* 14H-PbI2 (P3m1), sheet, 2 layers: HSE06 calculated lowest direct bandgap 3.215 eV; vs experiment: PbI2 (R-3m): band gap 2.8 eV (film, 2 layers, scanning tunnelling spectroscopy)
* BeMg2TeSeS (Cm): HSE06 calculated bandgap 2.84 eV
* Hf5ZrC4N2 (P3m1), Cl incorporated on the C sublattice (ClC) (site 1 of 4), site fraction 1/16: r2SCAN length of lattice vector a 3.287 Å, lattice constant c 16.04 Å, doped-site bond distance d_avg, averaged over the 6 nearest neighbours 2.486 Å, ΔV/V (per-atom volumes) 1.516 %
* Y2MnIr4Si3 (P-4m2), Zr incorporated on the Y sublattice (ZrY), site fraction 1/8: HSE06 (remark: not the ground state; doubtful: the cells may differ in a second way, such as a distortion that only some of them made, so their differences needn't come from the stated change) DOS near EF (about ±0.4 eV) 0.314 states/eV per atom, spin polarisation in the vicinity of the Fermi level 4.21 %, total magnetic moment per cell 17.14 μB, maximum site-projected spin moment 4.138 μB